Crystal & Symmetry & System & Theory & Remark & Result & observed \\
\hline
Nb$_2$CAs MAX phase & P6$_3$/mmc & neutral V$_\text{Nb}$ defect, cell size N$_{atoms}$ = 32 & r2SCAN & - & DOS within ~0.4 eV of E$_F$ 0.280 states/eV per atom & - \\
orthorhombic PtIrSi$_2$ (100) & Pmn2$_1$ & thickness t = 3.5 Å & revPBE & - & DOS within ~0.4 eV of E$_F$ 0.590 states/eV per atom & - \\
B2 TiRu & Pm-3m & neutral Ru vacancy, 32-atom cell & optB86b-vdW & - & DOS within ~0.4 eV of E$_F$ 0.394 states/eV per atom & - \\
cubic Mo$_6$IrNi & Pm$\bar{3}$ & - & PBEsol & - & DOS within ~0.4 eV of E$_F$ 1.134 states/eV per atom & - \\
rhombohedral B$_2$CTe & R3m & Se$_\text{Te}$ defect, sublattice concentration 1/7 & r2SCAN & - & DOS within ~0.4 eV of E$_F$ 0.189 states/eV per atom & - \\
hexagonal ZrNiAl & P$\bar{6}$2m & - & r2SCAN & - & DOS within ~0.4 eV of E$_F$ 0.500 states/eV per atom & - \\
NaAu2 & I41/amd & neutral Au vacancy, under -0.5% of biaxial strain in the (001) plane, 24-atom cell & r2SCAN & - & DOS within ~0.4 eV of E$_F$ 0.257 states/eV per atom & - \\
L12 Fe$_3$Ge & - & - & PBEsol & - & DOS within ~0.4 eV of E$_F$ 0.826 states/eV per atom; near-E$_F$ spin polarization -49.62 %; maximum spin magnetic moment on a single atom 2.155 Bohr magnetons & ordered moment 2.2 μB (for Fe, magnetization and Mossbauer spectroscopy) \\
orthorhombic Pd$_2$Si & Pnma & - & PBE & - & DOS within ~0.4 eV of E$_F$ 0.193 states/eV per atom & - \\
rhombohedral PtZnGa$_2$Al$_2$ & R3m & - & PBE & - & DOS within ~0.4 eV of E$_F$ 0.320 states/eV per atom & - \\
D022 TiAl$_3$ & - & Zr$_\text{Ti}$ defect, sublattice concentration 1/9 & PBEsol & - & DOS within ~0.4 eV of E$_F$ 0.434 states/eV per atom & - \\
Heusler Co2MnGa & Fm-3m & - & LDA & - & DOS within ~0.4 eV of E$_F$ 0.742 states/eV per atom; near-E$_F$ spin polarization 61.01 %; maximum spin magnetic moment on a single atom 2.540 Bohr magnetons & ordered moment 3 μB (L21, for Mn) \\
zinc-blende SnGe & - & - & r2SCAN & - & DOS within ~0.4 eV of E$_F$ 0.036 states/eV per atom; VRH shear modulus G 36.16 GPa; polycrystalline Young's modulus (Hill) 88.89 GPa; second-order elastic constant C$_{11}$ 89.07 GPa; second-order elastic constant C$_{12}$ 37.48 GPa; second-order elastic constant C$_{44}$ 45.35 GPa & - \\
hexagonal SnGe$_3$ & P6$_3$mc & - & LDA & - & DOS within ~0.4 eV of E$_F$ 0.113 states/eV per atom & - \\
B2 CoAl & - & - & PBE & - & DOS within ~0.4 eV of E$_F$ 0.429 states/eV per atom & - \\
trigonal TiNbAlC & P$\bar{3}$m1 & neutral Nb$_\text{Ti}$ defect, cell size N$_{atoms}$ = 32 & revPBE & - & DOS within ~0.4 eV of E$_F$ 0.337 states/eV per atom & - \\
monoclinic HfSi & C2/c & - & PW91 & - & DOS within ~0.4 eV of E$_F$ 0.312 states/eV per atom & - \\
BaPt5 & P6/mmm & Zn substituting for Pt (6-fold site), 10% Zn & vdW-DF & doubtful: the average over energy may be far from the value at the Fermi level itself, and can even change the other way & DOS within ~0.4 eV of E$_F$ 0.652 states/eV per atom & - \\
orthorhombic SnGe$_7$ & Pmm2 & neutral V$_\text{Sn}$ defect, cell size N$_{atoms}$ = 32 & GFN1-xTB (tight binding) & - & DOS within ~0.4 eV of E$_F$ 0.291 states/eV per atom & - \\
hexagonal close-packed Ti & - & Zr$_\text{Ti}$ defect, sublattice concentration 1/36 & PBEsol & - & DOS within ~0.4 eV of E$_F$ 1.277 states/eV per atom & - \\
cubic TiNbRu$_2$ & Fm$\bar{3}$m & - & rSCAN & doubtful & DOS within ~0.4 eV of E$_F$ 0.791 states/eV per atom & - \\
Li9Ge4 & P63/mmc & - & PBE+D3(BJ) & - & DOS within ~0.4 eV of E$_F$ 0.207 states/eV per atom & - \\
Ag & Im-3m & - & PBEsol & doubtful & DOS within ~0.4 eV of E$_F$ 0.265 states/eV per atom & - \\
rhombohedral Co$_3$NiSi$_4$ & R3 & neutral V$_\text{Ni}$ defect, cell size N$_{atoms}$ = 32 & r2SCAN & - & DOS within ~0.4 eV of E$_F$ 0.346 states/eV per atom & - \\